Benchmark for vacancy-ordered double perovskite Cs2MoCl6

Formation energy
- calculated, PBE: -1.51 eV/atom
- calculated, r2SCAN+U: -1.733 eV/atom
- expt.: -1512 kJ/mol, or -1.741 eV/atom (formation enthalpy, single crystal, 298 K)

Lattice constant a
- calculated, PBE: 10.61 Å
- expt.: 10.27 Å (powder)
- expt.: 10.212 Å (293 K, diffraction)

Volume
- calculated, MACE-MPA-0 (machine-learned potential): 34.83 Å³/atom
- calculated, LDA: 26.86 Å³/atom
- calculated, r2SCAN: 30.81 Å³/atom
- calculated, SevenNet-l3i5 (machine-learned potential): 32.89 Å³/atom
- calculated, AM05: 32.22 Å³/atom
- calculated, r2SCAN+U: 31.21 Å³/atom
- calculated, PBE: 33.05 Å³/atom
- expt.: 29.58 Å³/atom (293 K, diffraction)